First-principles data

HISS run on ilmenite-type ZnTiO3 (space group R-3), Cd substituting for Zn, 1 in 8 finished: calculated max. energy gap near EF = 5.644 eV, calculated highest occupied to lowest unoccupied eigenvalue gap = 5.644 eV; vs experiment: undoped ZnTiO3 (R-3): band gap 3.1 eV
DFT-HSE06 run on melilite-type CuBa2Ge2O7, N dopant on an O site (N_O) (next to 2 Ge), substituted fraction x = 1/28 (remark: doubtful) finished: calculated max. energy gap near EF = 1.796 eV
DFT-HSE06 run on Mg2SiO4 (space group Cmc21), Nb substituting for Si, 1 in 6 finished: calculated max. energy gap near EF = 2.822 eV, calculated highest occupied to lowest unoccupied eigenvalue gap = 2.822 eV, total magnetization of the cell = 1 Bohr magnetons; vs experiment: undoped Mg2SiO4 (forsterite, Pnma): band gap 8.4 eV (single crystal)
r2SCAN+SOC run on CdAg2SiSe2Te2 (space group #5) finished: calculated max. energy gap near EF = 0.667 eV, calculated highest occupied to lowest unoccupied eigenvalue gap = 0.667 eV
DFT-HSE06 run on NaHgSe (space group C2/m), neutral Hg vacancy, 24-atom cell (remark: doubtful: the cell, or its vacuum, may be too small for this result) finished: calculated max. energy gap near EF = 2.430 eV, calculated highest occupied to lowest unoccupied eigenvalue gap = 2.430 eV
MN12-SX run on FeMgCs2C6N6 (space group #225) finished: calculated max. energy gap near EF = 5.222 eV, calculated highest occupied to lowest unoccupied eigenvalue gap = 5.222 eV
DFT-r2SCAN run on CuLi5O4 (space group #12) finished: calculated max. energy gap near EF = 2.290 eV, calculated highest occupied to lowest unoccupied eigenvalue gap = 1.395 eV
DFT-HSE06 run on GaAl3N3P (space group Pm) finished: calculated max. energy gap near EF = 1.307 eV, calculated highest occupied to lowest unoccupied eigenvalue gap = 1.307 eV
DFT-HSE06 run on Sr6SeTe5 (space group #12), I dopant on a Te site (I_Te) (site 1 of 3), substituted fraction x = 1/15 finished: calculated max. energy gap near EF = 2.535 eV, calculated highest occupied to lowest unoccupied eigenvalue gap = 0.000 eV
SCAN+rVV10 run on triclinic Mo2Ag2O7 (remark: doubtful: this method may have relaxed the cell to another structure than the given one) finished: calculated max. energy gap near EF = 2.249 eV, calculated highest occupied to lowest unoccupied eigenvalue gap = 2.249 eV; vs experiment: band gap 2.63 eV (diffuse reflectance)
HISS run on YGd3O6 (space group #148), Pb dopant on an Y site (Pb_Y) (site 2 of 2), substituted fraction x = 1/4 finished: calculated max. energy gap near EF = 2.853 eV, calculated highest occupied to lowest unoccupied eigenvalue gap = 1.417 eV, total magnetization of the cell = 85 Bohr magnetons, maximum spin magnetic moment on a single atom = 6.920 Bohr magnetons
DFT-HSE06 run on SnHgAg2S2Te2 (space group #5), In dopant on a Hg site (In_Hg), substituted fraction x = 1/4 finished: calculated max. energy gap near EF = 0.418 eV, calculated highest occupied to lowest unoccupied eigenvalue gap = 0.000 eV
DFT-HSE06 run on GaInN2 (space group #38), Pb dopant on an In site (Pb_In) (site 2 of 3), substituted fraction x = 1/8 finished: calculated max. energy gap near EF = 0.896 eV, calculated highest occupied to lowest unoccupied eigenvalue gap = 0.000 eV; vs experiment: In0.5Ga0.5N (alloy, wurtzite, P63mc): band gap 1.75 eV (film, 295 K, optical absorption)
r2SCAN+D3(BJ) run on KH3Cu2Se2O10 (space group #12), neutral vacancy on the Cu sublattice (V_Cu), simulation box of 36 atoms finished: calculated max. energy gap near EF = 2.054 eV, calculated highest occupied to lowest unoccupied eigenvalue gap = 0.133 eV
DD-PBE0 run on thortveitite-type In2Si2O7, Ti dopant on a Si site (Ti_Si), substituted fraction x = 1/6 finished: calculated max. energy gap near EF = 6.032 eV, calculated highest occupied to lowest unoccupied eigenvalue gap = 6.032 eV
DFT-HSE06 run on Ga5Al2P3As4 (space group P1), Ge substituting for Al (next to 4 As), 1 in 4 finished: calculated max. energy gap near EF = 1.526 eV, calculated highest occupied to lowest unoccupied eigenvalue gap = 0.000 eV
DFT-HSE06 run on Zn3Al2Se6 (space group R3), S substituting for Se (site 1 of 4), 1 in 24 finished: calculated max. energy gap near EF = 2.846 eV, calculated highest occupied to lowest unoccupied eigenvalue gap = 2.846 eV
DFT-HSE06 run on Pb5S2Se2Te (space group #8), neutral antisite S on the Se sublattice (S_Se) (site 2 of 2), simulation box of 30 atoms finished: calculated max. energy gap near EF = 0.989 eV, calculated highest occupied to lowest unoccupied eigenvalue gap = 0.989 eV
DFT-HSE06 run on La2MoO6 (space group I41/acd) finished: calculated max. energy gap near EF = 3.820 eV, calculated highest occupied to lowest unoccupied eigenvalue gap = 3.820 eV; vs experiment: optical gap 3.65 eV (at an unstated temperature, by reflection spectroscopy, on a powder)
DFT-HSE06 run on Cs2TlVSe4 (space group I-42m), Pb substituting for Tl, 1 in 4 (remark: doubtful) finished: calculated max. energy gap near EF = 1.020 eV
MS0 run on Zn2MgO3 (space group #38), Al dopant on a Zn site (Al_Zn) (site 3 of 4), substituted fraction x = 1/8 finished: calculated max. energy gap near EF = 1.480 eV, calculated highest occupied to lowest unoccupied eigenvalue gap = 0.000 eV; vs experiment: Zn2MgO3 (alloy, P63mc): band gap 3.99 eV (film, optical transmission)
DFT-r2SCAN run on Ga2SrB2O7 (space group #63), neutral vacancy on the Ga sublattice (V_Ga), simulation box of 48 atoms finished: calculated max. energy gap near EF = 3.426 eV, calculated highest occupied to lowest unoccupied eigenvalue gap = 0.224 eV
CAM-B3LYP run on bridgmanite (MgSiO3), Na dopant on a Mg site (Na_Mg), substituted fraction x = 1/8 finished: calculated max. energy gap near EF = 6.597 eV, total magnetization of the cell = 1 Bohr magnetons, maximum spin magnetic moment on a single atom = 0.669 Bohr magnetons; vs experiment: undoped MgSiO3 (enstatite, Pbca): band gap 8.8 eV (300 K, normal-incidence specular reflectance)
DFT-HSE06 run on AgZn2InTe4 (space group I-42m), Cd substituting for In, 1 in 4 (remark: doubtful: the moment doesn't fit the electron count, so bands are partly filled on this k-mesh) finished: calculated max. energy gap near EF = 1.322 eV, calculated highest occupied to lowest unoccupied eigenvalue gap = 0.000 eV, total magnetization of the cell = 0.502 Bohr magnetons, maximum spin magnetic moment on a single atom = 0.061 Bohr magnetons
r2SCAN+D3(BJ) run on In7P6As (space group C2), neutral In vacancy (site 1 of 4), 28-atom cell finished: calculated max. energy gap near EF = 0.855 eV, calculated highest occupied to lowest unoccupied eigenvalue gap = 0.000 eV
rMS-RPBEl run on Bi2S3O12 (space group #15), Br dopant on an O site (Br_O) (site 1 of 6), substituted fraction x = 1/24 finished: calculated max. energy gap near EF = 1.777 eV, calculated highest occupied to lowest unoccupied eigenvalue gap = 1.075 eV
HISS run on Mn2VSe3 (space group #6), neutral vacancy on the Se sublattice (v_Se) (next to 3 Mn and 1 V), simulation box of 24 atoms finished: calculated max. energy gap near EF = 0.839 eV, calculated highest occupied to lowest unoccupied eigenvalue gap = 0.839 eV, total magnetization of the cell = 0.000 Bohr magnetons, maximum spin magnetic moment on a single atom = 4.460 Bohr magnetons
HSE12s run on AlIn2ScO6 (space group #12) finished: calculated max. energy gap near EF = 3.693 eV, calculated highest occupied to lowest unoccupied eigenvalue gap = 3.693 eV
DD-r2SCANH run on Ti2ZrO6 (space group #5) finished: calculated max. energy gap near EF = 7.271 eV, calculated highest occupied to lowest unoccupied eigenvalue gap = 7.271 eV
GFN1-xTB (tight binding) run on GaB5P6 (space group #1) finished: calculated max. energy gap near EF = 0.589 eV, calculated highest occupied to lowest unoccupied eigenvalue gap = 0.589 eV
DFT-r2SCAN run on Sn2Zn3MgO8 (space group #44), neutral vacancy on the O sublattice (V_O) (next to 1 Sn and 3 Zn), simulation box of 28 atoms finished: calculated max. energy gap near EF = 1.296 eV, calculated highest occupied to lowest unoccupied eigenvalue gap = 1.296 eV
HSE06+D3(BJ) run on TiZrHf2Se8 (space group #156), neutral F interstitial (F_i), simulation box of 36 atoms finished: calculated max. energy gap near EF = 0.581 eV, calculated highest occupied to lowest unoccupied eigenvalue gap = 0.000 eV